ordered Sn0.5Ge0.5S2 (I41/a, No. 88), nanosheet, 3L by PBE+D3(BJ) → theoretical VBM–CBM gap 1.08 eV
Sn3Se2Te (Immm, No. 71), (100) surface, 8.7 Å slab by TPSS → theoretical VBM–CBM gap 0.51 eV
HfTiS2Se2 (P2/m, No. 10) by r2SCAN → theoretical VBM–CBM gap 0.00 eV
W2Mo2S5Se3 (Pm, No. 6) by HSE06 → theoretical VBM–CBM gap 1.31 eV
TiHfCN (P4/mmm, No. 123), (110) surface, 8.9 Å slab by PBEsol → theoretical VBM–CBM gap 0.00 eV
D019 Ni3Sn by RPBE → theoretical VBM–CBM gap 0.00 eV; vs measured: band gap = 0 eV (a metal, no gap)
ordered Sc0.75Ga0.25N (Pm-3m, No. 221) by PBE0 → theoretical VBM–CBM gap 1.13 eV
polar orthorhombic zirconium(IV) oxide, (100) surface, 10.5 Å slab by PBEsol (remark: doubtful: a label or description may not fit the structure that was computed) → theoretical VBM–CBM gap 3.54 eV; vs measured: bulk ZrO2 (P21/c): band gap = 5.5 eV
ordered Cd0.5Zn0.5Se (P3m1, No. 156) by GLLB-SC → theoretical VBM–CBM gap 1.54 eV; vs measured: Cd0.5Zn0.5Se (alloy, F-43m): band gap = 2.1 eV (experimental value quoted from Adachi's 2009 compilation)
platinum ditelluride (PtTe2), nanosheet by rSCAN → theoretical VBM–CBM gap 0.90 eV
PdTe2 (P-3m1), (10-10) surface, 17.7 Å film by rev-vdW-DF2 → theoretical VBM–CBM gap 0.00 eV; vs measured: bulk PdTe2 (P-3m1): band gap = 0 eV (a metal, no gap)
zinc-blende GaAs (F-43m), (110) surface, 6.0 Å film by r2SCAN → theoretical VBM–CBM gap 0.44 eV; vs measured: bulk GaAs (zincblende, F-43m): band gap = 1.4 eV
CaAg intermetallic (Cmcm, No. 63), (100) surface, 8.2 Å slab by WC → theoretical VBM–CBM gap 0.00 eV
D023 zirconium trialuminide by AM05 → theoretical VBM–CBM gap 0.00 eV; vs measured: band gap = 0 eV (tetragonal, a metal, no gap)
1T-hafnium(IV) sulfide (P-3m1, No. 164), nanosheet, 3L by LDA → theoretical VBM–CBM gap 0.91 eV; vs measured: bulk HfS2 (P-3m1): band gap = 1.96 eV (indirect)
In3Se2S (Cm) by rev-vdW-DF2 → theoretical VBM–CBM gap 0.33 eV
chalcopyrite MgSiN2 (I-42d), (110) surface, 9.8 Å film by TPSS → theoretical VBM–CBM gap 2.69 eV; vs measured: bulk MgSiN2 (Pna21): band gap = 5.6 eV (X-ray emission and absorption)
Al3PAs2 (Imm2), (010) surface, 18.0 Å film by LAK → theoretical VBM–CBM gap 1.63 eV
TaVO5 (P2/m) by PBE → theoretical VBM–CBM gap 1.04 eV
ordered Hf0.5Zr0.5Se2 (C2/m, No. 12), nanosheet, 1-layer-thick film by optB88-vdW → theoretical VBM–CBM gap 0.55 eV
m-gallium monotelluride, nanosheet, 2L by PBE+D3(BJ) → theoretical VBM–CBM gap 1.24 eV; vs measured: GaTe (C2/m): band gap = 1.67 eV (nanostructure, 4 layers, room-temperature photoluminescence peak)
ordered Cd0.5Zn0.5S (P3m1, No. 156), (11-20) surface, 7.9 Å slab by HSE03 → theoretical VBM–CBM gap 3.09 eV
HfZrSn2S8 (hafnium zirconium tin sulfide) (C2/m, No. 12) by PW91 → theoretical VBM–CBM gap 0.30 eV
ordered Mg0.8Zn0.2O (Immm, No. 71), (001) surface, 22.1 Å slab by PBEsol+D3(BJ) → theoretical VBM–CBM gap 1.90 eV